compound	space group	case	theory	remark	result	measured
PtSnZr2	C2/m	4 + 4 superlattice	DFT (PBEsol)	-	V/N 20.7 Å³/atom	-
MgCa3N	Pm-3m	-	DFT (PBEsol)	-	ν (Hill average) 0.221; polycrystalline longitudinal sound velocity 6.320 km/s; transverse wave speed cT in a polycrystalline solid 3.784 km/s; θD from elastic constants 430.4 K	-
Ca2SnPbAsP	Pm	2 + 2 superlattice	DFT-LDA	-	electronic DOS in a window of about ±0.4 eV centered on the Fermi energy 0.243 states/eV per atom	-
TiZrK2O6	P2/m	2 + 2 superlattice	HSE06 hybrid DFT	-	formation energy from the elements -2.46 eV per atom	-
SnNiLaSi	Cmcm	-	DFT (PBEsol)	-	formation energy from the elements -0.80 eV per atom	-
CoVSiGe	Pmm2	1 + 1 superlattice	DFT (PBEsol)	-	electronic DOS in a window of about ±0.4 eV centered on the Fermi energy 0.775 states/eV per atom; largest normal-mode wavenumber at the simulation cell's Brillouin-zone center 407.7 cm-1	-
GaAgSe2	P-4m2	-	DFT (PBEsol)	-	V/N 24.3 Å³/atom	GaAgSe2 (I-42d): volume = 24.42 Å³/atom (diffraction)
Co2Ru2TiHfSc2	P4mm	1 + 1 superlattice	DFT (PBEsol)	-	electronic DOS in a window of about ±0.4 eV centered on the Fermi energy 0.482 states/eV per atom; spin polarisation in the vicinity of the Fermi level 3.36 %; maximum local spin moment 0.376 μB	-
LaCsS2	R-3m	-	r2SCAN meta-GGA	-	V/N 32.9 Å³/atom	-
CsNiCl3-type CdCsBr3	-	-	r2SCAN meta-GGA	-	formation energy from the elements -1.61 eV per atom	formation enthalpy = -1.54 eV/atom (powder, 298.1 K, solution calorimetry)
LaAuIn3	I4mm	-	r2SCAN meta-GGA	-	formation energy from the elements -0.62 eV per atom	-
Ca3Ba3S5	Cm	1 + 1 superlattice	DFT (PBEsol)	-	electronic DOS in a window of about ±0.4 eV centered on the Fermi energy 0.419 states/eV per atom	-
SnSiO4	I41/a	-	r2SCAN meta-GGA	-	density 5.975 g/cm^3; ⟨dNN⟩ 1.725 angstrom; a 4.668 angstrom; lattice constant c 10.75 angstrom; mean Sn–neighbor distance (8 nearest neighbors) 2.202 angstrom	-
ScAgCdP2	P3m1	-	RPA@r²SCAN	-	formation energy from the elements -0.59 eV per atom	-
PbSnW6	Pm-3	1 + 1 superlattice	PET-OMAD-S (machine-learned potential)	-	V/N 16.8 Å³/atom	-
Ni2Fe	P-3m1	-	PBEsol+SOC	-	magnetic moment 1.24 μB/atom	Ni2Fe (alloy, Fm-3m): saturation moment per atom = 1.444 μB (2 K, SQUID)
AuAg2Pt2Ba	Cccm	-	r²SCAN+rVV10	-	V/N 20.6 Å³/atom	-
CsHoSe2	R-3m	-	r2SCAN meta-GGA	-	V/N 32.5 Å³/atom	-
WMoN2	P-6m2	1 + 1 superlattice	PBEsol+DMFT	-	maximum dynamically screened moment of a d shell in the paramagnetic state 0.137 μB; highest instantaneous on-site magnetic moment of the d electrons 1.715 μB; quasiparticle mass enhancement 1.085	-
AgYSi	P63/mmc	-	PET-MAD-S 1.6 (machine-learned potential)	-	V/N 20.6 Å³/atom	-
CVMo	P-3m1	2 + 2 superlattice	DFT (PBEsol)	-	V/N 11.5 Å³/atom	-
B1 InN	-	-	PET-OMat-S (machine-learned potential)	-	formation energy from the elements 0.25 eV per atom	InN (P63mc): formation enthalpy = -4.8 kcal/mol (298 K)
Hf2WAl2Ga	C2/m	-	DFT-LDA	-	electronic DOS in a window of about ±0.4 eV centered on the Fermi energy 0.618 states/eV per atom	-
AgBaSb	P63/mmc	-	r²SCAN+D3(BJ)	doubtful: it includes the strain energy of another functional's geometry	formation energy from the elements -0.91 eV per atom	-
AuAgTi2	Pmm2	1 + 1 superlattice	LDA (VWN)	doubtful: the result may owe much to the strain of another method's geometry	maximum local spin moment 0.409 μB	-
CdKTlO2	I4mm	-	DFT (PBEsol)	-	V/N 20.9 Å³/atom	-
V4Ta2TiZrGe4	Pmm2	2 + 2 superlattice	DFT (PBEsol)	-	electronic DOS in a window of about ±0.4 eV centered on the Fermi energy 0.529 states/eV per atom	-
GaAlV6	Pm-3	1 + 1 superlattice	r2SCAN meta-GGA	doubtful	magnetic moment 0.43 μB/atom	-
Al2Zr6BC	Fm-3m	1 + 1 superlattice	PET-OMat-S (machine-learned potential)	-	formation energy from the elements -0.48 eV per atom	-
NiPtAuZn	P4/mmm	1 + 1 superlattice	DFT (PBEsol)	-	magnetic moment 0.08 μB/atom	-
Ni2In3	P-3m1	-	BLYP	-	electronic DOS in a window of about ±0.4 eV centered on the Fermi energy 0.343 states/eV per atom	-
Fe2Mn2Sc4Si3Ge	Pm	2 + 2 superlattice	PBEsol+DMFT	-	maximum dynamically screened moment of a d shell in the paramagnetic state 2.759 μB; highest instantaneous on-site magnetic moment of the d electrons 3.136 μB	-